Calculated properties

1. CuPt-ordered InGaP₂ (space group R3m, rhombohedral): PBE theoretical smallest direct gap 0.531 eV; vs observed: band gap 1.8 eV (CuPt-ordered, 298 K, approximate, spontaneously ordered sample)
2. InGaO3 (space group R-3): PBE+D2 theoretical smallest direct gap 1.662 eV; vs observed: InGaO3 (β-Ga2O3 type, C2/m): band gap 3.3 eV (approximate)
3. barium tritelluride (space group P4̄2₁m, tetragonal): LDA theoretical smallest direct gap 0.735 eV
4. Al4 S1 Se2 Te1 (space group P3m1, trigonal), lattice fixed to that of Ga₄TeSe₂S: PBEsol+D3(BJ) theoretical smallest direct gap 1.284 eV
5. Y2CdSe4 (space group P3m1), at 1 GPa: PBEsol theoretical smallest direct gap 0.523 eV
6. KMgP (space group P4/nmm): HSE06@PBE theoretical smallest direct gap 2.632 eV
7. wurtzite silicon carbide, [11̄00] axis strained uniaxially by +2.4%: GW (G₀W₀@PBE) theoretical smallest direct gap 4.782 eV; vs observed: unstrained SiC (3C, F-43m): smallest direct gap 6.0 eV (298 K)
8. half-Heusler TiPtSn (space group F4̄3m, cubic), (001) in-plane biaxial strain of -1.5%: AM05 theoretical smallest direct gap 1.525 eV
9. In1 N6 Sc4 Y1 (space group Cm, monoclinic): HSE06 theoretical smallest direct gap 1.613 eV
10. tetragonal zirconium dioxide: PBEsol theoretical smallest direct gap 4.072 eV; vs observed: ZrO2 (tetragonal, P42/nmc): smallest direct gap 5.87 eV (film, nanostructure, 5 nm layers in Al2O3 nanolaminate, Al2O3 absorption subtracted, optical transmission and reflection)
11. Ag5 Cl2 N1 S4 (space group Amm2, orthorhombic): PBE theoretical smallest direct gap 0.714 eV
12. chromium(VI) oxide (space group Ama2, orthorhombic): r2SCAN+rVV10 theoretical smallest direct gap 2.232 eV; vs observed: band gap 2.0 eV
13. Cl1 I1 Sb2 Te2 (space group P3m1, trigonal): HSE06 theoretical smallest direct gap 0.977 eV
14. potassium chloride: GW (G₀W₀@PBE) theoretical smallest direct gap 7.869 eV; vs observed: band gap 8.5 eV
15. chalcopyrite copper gallium selenide (space group I4̄2d, tetragonal), +1% [001] uniaxial strain, lateral dimensions fixed: HSE06 theoretical smallest direct gap 1.322 eV; vs observed: unstrained CuGaSe2 (chalcopyrite, I-42d): band gap 1.73 eV (low temperature)
16. MgZnO2 (space group P3m1): HSE06@PBE theoretical smallest direct gap 3.468 eV; vs observed: MgZnO2 (alloy, P63mc): band gap 4.5 eV (film)